Experimentally, Fe3Ge (Ni3Sn type, P63/mmc) has a saturation moment per atom of 1.43 μB. Experimentally, Fe3Ge (Pm-3m) has an ordered moment of 2.2 μB (for Fe, by magnetisation measurements). r2SCAN predicts that hexagonal Fe3Ge (P63/mmc, no. 194) has a largest atomic moment of 2.72 μB, a magnetisation of 1.83 T, a size of the spin polarisation at Fermi level of 12 % and a lead of parallel spins over the best other order of 125 meV per magnetic atom. r2SCAN gives triclinic Zr2Cu2O5 (P-1, no. 2) a largest atomic moment of 0.59 μB, a magnetisation of 0.01 T, a size of the spin polarisation at Fermi level of 30 % and a lead of parallel spins over the best other order of -7 meV per magnetic atom. In experiments on Co5Y (CaCu5 type, P6/mmm), the ordered moment is 1.74 μB (for Co, neutron diffraction). In experiments on Co5Y (P6/mmm), the saturation magnetisation is 1.07 T. r2SCAN gives orthorhombic Co5Y (Imma, no. 74) a largest atomic moment of 1.86 μB, a magnetisation of 1.11 T, a size of the spin polarisation at Fermi level of 61 % and a lead of parallel spins over the best other order of 86 meV per magnetic atom. In experiments on MnB (Cmcm), the saturation moment per atom is 0.77 μB (10 K, vibrating-sample magnetometry). r2SCAN predicts that MnB (Cmcm) has a largest atomic moment of 2.16 μB, a magnetisation of 1.46 T, a size of the spin polarisation at Fermi level of 8 % and a lead of parallel spins over the best other order of 5 meV per magnetic atom.